DFT results

Task: estimate the r²SCAN, quasi-harmonic to first order result for CoGa4Al in I4/mcm, No. 140.
Answer: r²SCAN orientation-averaged coefficient of linear thermal expansion at 300 K 16.0 ppm/K, r2SCAN average linear TEC in the range 300–1000 K 16.6 ppm/K, Grüneisen γ (300 K, r²SCAN) 1.84 and thermal pressure coefficient αK_T at 300 K calculated with r²SCAN 4.69 MPa/K

Measurements on LaNbO4 (C2/c) find a linear thermal expansion coefficient of 16 10⁻⁶/K (polycrystal, 100% dense, 323 to 773 K, dilatometry). Measurements on LaNbO4 (fergusonite, C2/c) find a linear thermal expansion coefficient of 15.3 10⁻⁶/K (298 to 773 K, undoped, on cooling in moist Ar, dilatometry).
Q: What does r²SCAN, quasi-harmonic to first order give for lanthanum niobate in P2/c, No. 13?
A: The r²SCAN orientation-averaged coefficient of linear thermal expansion at 300 K is 7.8 ppm/K, the r2SCAN average linear TEC in the range 300–1000 K is 8.8 ppm/K, the Grüneisen γ (300 K, r²SCAN) is 1.38, the thermal pressure coefficient αK_T at 300 K calculated with r²SCAN is 3.22 MPa/K, the r2SCAN lattice thermal expansion coefficient (1/a)(da/dT) at 300 K is 2.1 ppm/K and the αb (300 K, r2SCAN) is 10.2 ppm/K.

Task: estimate the r²SCAN, quasi-harmonic to first order result for RuRh3Be16Al4 in P3m1, No. 156.
Answer: r²SCAN orientation-averaged coefficient of linear thermal expansion at 300 K 8.8 ppm/K, r2SCAN average linear TEC in the range 300–1000 K 11.1 ppm/K, Grüneisen γ (300 K, r²SCAN) 1.46 and thermal pressure coefficient αK_T at 300 K calculated with r²SCAN 4.42 MPa/K

Experimentally, GeO2 (P42/mnm) has a linear thermal expansion coefficient of 4.51 10⁻⁶/K (tetragonal, 300 K, directional average) and a Grüneisen parameter of 1.166 (rutile, 293 K, thermal, from Hill average bulk modulus, ultrasonic pulse).
Q: What does r²SCAN, quasi-harmonic to first order give for argutite (germanium dioxide)?
A: The r²SCAN orientation-averaged coefficient of linear thermal expansion at 300 K is 5.3 ppm/K, the r2SCAN average linear TEC in the range 300–1000 K is 7.0 ppm/K, the Grüneisen γ (300 K, r²SCAN) is 1.24 and the thermal pressure coefficient αK_T at 300 K calculated with r²SCAN is 3.72 MPa/K.

Task: estimate the r²SCAN, quasi-harmonic to first order result for Ba4Re6O19 in I23, No. 197.
Answer: r²SCAN orientation-averaged coefficient of linear thermal expansion at 300 K 5.2 ppm/K, r2SCAN average linear TEC in the range 300–1000 K 6.2 ppm/K, Grüneisen γ (300 K, r²SCAN) 0.93 and thermal pressure coefficient αK_T at 300 K calculated with r²SCAN 2.09 MPa/K

Task: estimate the r²SCAN, quasi-harmonic to first order result for YPd3Se4 in Pm-3n, No. 223.
Answer: r²SCAN orientation-averaged coefficient of linear thermal expansion at 300 K 8.2 ppm/K, r2SCAN average linear TEC in the range 300–1000 K 8.6 ppm/K, Grüneisen γ (300 K, r²SCAN) 1.26 and thermal pressure coefficient αK_T at 300 K calculated with r²SCAN 2.36 MPa/K

Task: estimate the r²SCAN, quasi-harmonic to first order result for LaPd3Se4 in Pm-3n, No. 223.
Answer: r²SCAN orientation-averaged coefficient of linear thermal expansion at 300 K 8.4 ppm/K, r2SCAN average linear TEC in the range 300–1000 K 8.8 ppm/K, Grüneisen γ (300 K, r²SCAN) 1.26 and thermal pressure coefficient αK_T at 300 K calculated with r²SCAN 2.28 MPa/K

Task: estimate the r²SCAN, quasi-harmonic to first order result for Sc2PS in R-3m.
Answer: r²SCAN orientation-averaged coefficient of linear thermal expansion at 300 K 10.5 ppm/K, r2SCAN average linear TEC in the range 300–1000 K 11.6 ppm/K, Grüneisen γ (300 K, r²SCAN) 1.54 and thermal pressure coefficient αK_T at 300 K calculated with r²SCAN 3.12 MPa/K

Task: estimate the r²SCAN, quasi-harmonic to first order result for sodalite-type tetracalcium trialuminate.
Answer: r²SCAN orientation-averaged coefficient of linear thermal expansion at 300 K 1.5 ppm/K, r2SCAN average linear TEC in the range 300–1000 K 3.1 ppm/K, Grüneisen γ (300 K, r²SCAN) 0.23 and thermal pressure coefficient αK_T at 300 K calculated with r²SCAN 0.45 MPa/K

When Cu3Si (phase not stated) is measured, the linear thermal expansion coefficient is 14.6 10⁻⁶/K.
Task: estimate the r²SCAN, quasi-harmonic to first order result for tricopper silicide in P6_3/mmc, No. 194.
Answer: r²SCAN orientation-averaged coefficient of linear thermal expansion at 300 K 16.8 ppm/K, r2SCAN average linear TEC in the range 300–1000 K 17.7 ppm/K, Grüneisen γ (300 K, r²SCAN) 2.40 and thermal pressure coefficient αK_T at 300 K calculated with r²SCAN 7.98 MPa/K

Q: What does r²SCAN, quasi-harmonic to first order give for B18O21N4 in R32, No. 155?
A: The r²SCAN orientation-averaged coefficient of linear thermal expansion at 300 K is -9.4 ppm/K, the r2SCAN average linear TEC in the range 300–1000 K is -6.7 ppm/K, the Grüneisen γ (300 K, r²SCAN) is -0.04 and the thermal pressure coefficient αK_T at 300 K calculated with r²SCAN is -0.02 MPa/K.

Task: estimate the r²SCAN, quasi-harmonic to first order result for W2Re2Al3 in I4/mmm, No. 139.
Answer: r²SCAN orientation-averaged coefficient of linear thermal expansion at 300 K 6.5 ppm/K, r2SCAN average linear TEC in the range 300–1000 K 7.2 ppm/K, Grüneisen γ (300 K, r²SCAN) 1.74 and thermal pressure coefficient αK_T at 300 K calculated with r²SCAN 4.45 MPa/K